Calculated properties

Crystal; Case; Method; Calculated energy band gap [eV]; lab value
ω-titanium; uniaxial [0001] strain of +1.5%, laterally clamped; r²SCAN; 0.00; unstrained Ti (P63/mmc): band gap = 0 eV (a metal, no gap)